DFT results

Calculations on Cu3YO6 (P6_3mc) with r2SCAN yield a density of 5.49 g/cm³, an energy above competing phases of 50 meV/atom and a cohesive energy of 4.73 eV/atom. With r2SCAN, we obtain for Sn2Ge (Cmcm) a magnetic moment of 0.00 μB/atom. Calculations on CaNF (C2/m) with r2SCAN yield a formation energy of -2.44 eV/atom. With Slack's formula on r²SCAN's elastic constants, we obtain for B5C2 (P2_1/c) a lattice thermal conductivity at 300 K by Slack's formula of 101.6 W/(m K). Calculations on ZnNa2OF2 (Cmc2_1) with r2SCAN yield a magnetic moment of 0.00 μB/atom. Calculations on Ga3Ti5O (P6_3/mcm) with r2SCAN yield a bulk modulus of 144 GPa. Calculations on Ru5Co (P-6m2) with r2SCAN yield a shear modulus of 177 GPa and a Young's modulus of 445 GPa. With r2SCAN, we obtain for HfFeMnN3 (Pmm2) a volume of 11.2 Å³/atom. With r2SCAN, we obtain for Mo2YN5 (Cmm2) a density of 5.34 g/cm³, an energy above competing phases of 182 meV/atom, a cohesive energy of 5.60 eV/atom and a states at Fermi level of 0.14 per eV per atom. Calculations on GeTeSe4 (P21/m) with r²SCAN+rVV10 yield a density of 5.25 g/cm³, an energy above competing phases of 43 meV/atom and a cohesive energy of 3.01 eV/atom. Calculations on BPF6 (Pmmn) with r²SCAN+rVV10 yield a volume of 13.8 Å³/atom. With PBEsol+DMFT at 600 K, we obtain for Sr2TiVN4 (P4mm) a magnetic ions' share of the states at the poorer edge of the gap by DMFT, taken as 0 if there is no gap or a wide band sets it of 0.00 %. With r2SCAN, we obtain for NiSc (Pm-3m) a formation energy of -0.47 eV/atom. Measurements on it find a formation enthalpy of -89.4 kJ/mol (powder, direct synthesis calorimetry). With r2SCAN, we obtain for LiO2 (Pbca) (remark: the magnetic order is undecided) a magnetic moment of 0.00 μB/atom. With r2SCAN, we obtain for RuO3 (R-3c) a shear modulus of 93 GPa and a Young's modulus of 206 GPa. With r²SCAN+U+rVV10, we obtain for Fe2CuO2F4 (P4_2/mnm) a magnetic moment of 0.00 μB/atom.